Simulation summary

Calculations on NiGe2P3 in Cm with PET-OMat-S (machine-learned potential) yield a lowest Γ-point phonon frequency excluding acoustic modes (imaginary reported as negative) of 73.05 1/cm. With DFT (LDA), we obtain for Sn2TiSe5S in Cm an average DOS within approximately ±0.2 eV of the Fermi level of 0.265 states/eV per atom. Calculations on CH7N7O4 in Pc (+1.2% (001) biaxial strain) with HSE06+D3(BJ) yield a computed band-gap energy of 3.8 eV. Calculations on Ta4Au in Fmmm (+0.8% (001) biaxial strain) with DFT-PBEsol yield a volume of 18 Å^3/atom. With r2SCAN+D3(BJ), we obtain for TeAs2 in P-3m1 (at a pressure of 1 GPa) a volume of 24 Å^3/atom. Calculations on BaNbP2 in R-3m with DFT-r2SCAN yield an a-axis length of 3.799 angstrom, a c lattice constant of 21.68 angstrom, a volumetric mass density of 5.371 g/cm³ and an avg. NN distance r_NN of 2.728 angstrom. With DFT-r2SCAN, we obtain for Mn4C in Pm-3m (remark: doubtful) a polycrystalline transverse sound velocity of 2.666 km s⁻¹ and a Debye temperature derived from elastic moduli of 386.5 K. With r2SCAN+D3(BJ), we obtain for InGa7Se5S3 in P3m1 (-3% biaxial strain in the (0001) plane) a volume of 23 Å^3/atom. With DFT-HSE06, we obtain for Mo3GaC2 in P6_3/mmc (in the Cr3GaC2 lattice) a computed band-gap energy of 0.0 eV. With LAK, we obtain for hexagonal La2O3 in P-3m1 (+1% uniaxial strain along [11-20]) an average electron effective mass of 1.30 m_0. Calculations on RbLa2TlSe4 in P-6m2 with PET-OMAD-S (machine-learned potential) yield a volume of 32 Å^3/atom. Calculations on B7As3Sb4 in R3 with PET-MAD-S 1.6 (machine-learned potential) (remark: without LO-TO splitting) yield an ω_max(Γ) of 660 1/cm. With DFT-r2SCAN, we obtain for Ag6ZnGa in P-6m2 an a-axis length of 5.737 angstrom, a c lattice constant of 4.686 angstrom, a volumetric mass density of 9.728 g/cm³, an avg. NN distance r_NN of 2.845 angstrom, a shortest center-to-vertex distance in the Zn coordination polyhedron of 2.858 angstrom and a maximum distance from Zn to its first-shell neighbors of 2.868 angstrom. Calculations on La2NiCdO6 in R3 (ordered R3 structure with 43% unlike-atom pairs) with DFT-r2SCAN yield a volumetric mass density of 6.968 g/cm³, an avg. NN distance r_NN of 2.026 angstrom, an a-axis length of 5.798 angstrom and a c lattice constant of 26.76 angstrom. Calculations on Sc6WO12 in R-3 (-1.2% (0001) biaxial strain) with DFT-PBEsol yield a computed band-gap energy of 3.2 eV. Calculations on Sc2Hf5ZrN8 in I4/mmm (-2% (110) biaxial strain) with DFT-PBEsol yield a volume of 11 Å^3/atom. With r2SCAN+rVV10, we obtain for MgSn2Cl6 in C2/m a mean distance between the tin site and the 6 closest atoms of 2.880 angstrom. With GAM, we obtain for TaW5Mo in Fmm2 (-3% (001) biaxial strain) an average DOS within approximately ±0.2 eV of the Fermi level of 0.390 states/eV per atom. With DFT (LDA), we obtain for V3NiO8 in Cm (remark: doubtful: it includes the strain energy of another functional's geometry) a ΔH_f of -2.4 eV/atom. Calculations on SrCaFeGeO6 in F-43m (in the SrCaFeSnO6 lattice) with BEEF-vdW yield an average DOS within approximately ±0.2 eV of the Fermi level of 0.267 states/eV per atom, a spin polarization near the Fermi level of 43.84 % and a maximum local spin moment of 3.315 μB. With MACE-MPA-0 (machine-learned potential), we obtain for PtCuGaIn in F-43m a volume of 16 Å^3/atom. Calculations on NdCuCoP2 in I-4m2 with DFT-PBEsol yield a power reflection coefficient at 589 nm of 50.74 %, a refractive index at 589 nm of 2.664, an extinction coefficient k at 589 nm of 2.865, a refractive index at 193 nm of 2.059 and an extinction coefficient k at 193 nm of 2.259. Calculations on YTaO4 in Cmc2_1 ([001] axis strained uniaxially by -1.5%) with DFT-PBEsol yield a volume of 13 Å^3/atom. As measured, unstrained YTaO4 (P2/c) has a volume of 12.21 Å³/atom (diffraction). With DFT (LDA), we obtain for C16H16N2S4 in P-1 a computed band-gap energy of 1.7 eV.